Q: What does PBE give for orthorhombic SiTi (space group Cmmm) (biaxially strained by +2% in the (001) plane)?
A: The volume is 14.9 Å³/atom.

Task: estimate the SevenNet-l3i5 (machine-learned potential) result for chalcopyrite MgN2Si (space group I-42d).
Answer: volume 10.8 Å³/atom

Task: estimate the SevenNet-0 (machine-learned potential) result for monoclinic NbO4V (space group P2_1) (ε_[100] = +2%, uniaxial).
Answer: volume 11.8 Å³/atom

When CKO2 (Pbam) is measured, the volume is 14.35 Å³/atom (diffraction).
Task: estimate the PET-OMat-S+D3(BJ) (machine-learned potential) result for monoclinic CKO2 (space group C2/m).
Answer: volume 15.2 Å³/atom

Task: estimate the PET-OMat-S (machine-learned potential) result for monoclinic InNi2Sb (space group P2_1) (remark: doubtful: it relaxed to a cell whose proportions differ from the given one's by over 8%).
Answer: volume 16.8 Å³/atom

Task: estimate the PBE result for rhombohedral ordered Hf0.4Ti0.6N (space group R-3m) (biaxially strained by +1% in the (0001) plane).
Answer: volume 10.6 Å³/atom

Task: estimate the PET-OMat-S (machine-learned potential) result for tetragonal CrO6Sr2Ti (space group P4/mmm) (biaxially strained by -1.5% in the (001) plane).
Answer: volume 11.8 Å³/atom

Task: estimate the LDA result for orthorhombic CrMo2O12W (space group Imm2).
Answer: volume 13.2 Å³/atom

Q: What does PBEsol give for orthorhombic Si4Ta5TiZr2 (space group Cmm2)?
A: The volume is 16.4 Å³/atom.

Q: What does r2SCAN give for Hg2STe (space group Cm)?
A: The volume is 30.6 Å³/atom.

Q: What does PBEsol give for hexagonal AlGaIn2Se6 (space group P-6m2)?
A: The volume is 24.3 Å³/atom.

Q: What does PBE give for tetragonal O6PbSnSrTi (space group P4/mmm)?
A: The volume is 13.4 Å³/atom.